Computed values

1. C9H3Cl2NO2S [C2/c, #15], at p = 4.5 GPa: r2SCAN+D4 volume per atom 11 Å^3/atom [experimental value: C9H3Cl2NO2S (C2/c) at ambient pressure: volume = 13.11 Å³/atom (120 K, diffraction)]
2. C1 Cr4 P3 [C2, #5], at p = 12 GPa: DFT-PBEsol volume per atom 10 Å^3/atom
3. cubic perovskite RbCaF3: SevenNet-0 (machine-learned potential) volume per atom 18 Å^3/atom [experimental value: volume = 17.56 Å³/atom (diffraction)]
4. Hf3 S4 Se4 W1 [Cm, #8], Cm ordering, 33% unlike pairs: DFT-PBEsol volume per atom 22 Å^3/atom